DFT results

Crystal; Space group; Case; Functional; Formation energy [eV per atom]; lab value
BaO₄Ru; I4₁/a, #88; -; r²SCAN; -1.8; -
Co₄GaY₄; C2/m, #12; -; r²SCAN; -0.2; -
Li₃O₄W; P2/c, #13; -; r²SCAN; -2.3; -
AgAl3As2Se2; Fmm2; -; r²SCAN; -0.6; -
famatinite (Cu₃S₄Sb); -; -; r²SCAN; -0.3; formation enthalpy = -248 kJ/mol (powder, 298 K, EMF)
InMnO₃; P6₃/mmc, #194; -; r²SCAN; -2.0; -
AlCaSi₂; P3̄m1, #164; -; r²SCAN; -0.4; -
CoLiMnO₄; P4₃22, #95; -; r²SCAN; -1.9; -
In₂Y₃Zn; P4/mmm, #123; -; PBEsol; -0.5; -
As₂In₂ORb₂; C2/m, #12; -; r²SCAN+rVV10; -0.9; -
CuMg2AlSe4; I-42m; -; r²SCAN; -1.1; -
β-P₄S₅; -; -; r²SCAN+D4; -0.2; P4S5 (P21): formation enthalpy = -72.8 kcal/mol, or -0.351 eV/atom (298 K)
AsTeZr; Immm, #71; -; vdW-DF-cx; -1.0; -
SrMo6S8; R-3; -; r²SCAN; -1.1; -
K2Ca3I8; C2/m; -; r²SCAN+rVV10; -1.8; -
pyrochlore-type La₂O₇Zr₂; -; -; r²SCAN; -3.8; formation enthalpy = -3.865 eV/atom (powder, 298 K, high-temperature oxide melt drop solution calorimetry)
LiSiB; F-43m; -; r²SCAN; -0.2; -
FeO₄U; Pca2₁, #29; -; r²SCAN+U; -2.8; FeO4U (Pbcn): formation enthalpy = -1600 kJ/mol, or -2.763 eV/atom (powder, oxide melt solution calorimetry)
F₆Na₃Tl; P2₁/c, #14; -; r²SCAN; -2.6; -
Cd₅SeTe₄; I4̄, #82; -; r²SCAN+rVV10; -0.6; -
Sc2Co; I4/mcm; no spin; r²SCAN; -0.1; Sc2Co (I4/mcm): formation enthalpy = -80.09 kJ/mol (powder, direct synthesis calorimetry)
MoGe; P213; -; r²SCAN; -0.1; -
MgNbSc; P4/nmm, #129; -; r²SCAN; 0.0; -
Sr2Al2O5; Ima2; -; r²SCAN; -3.2; -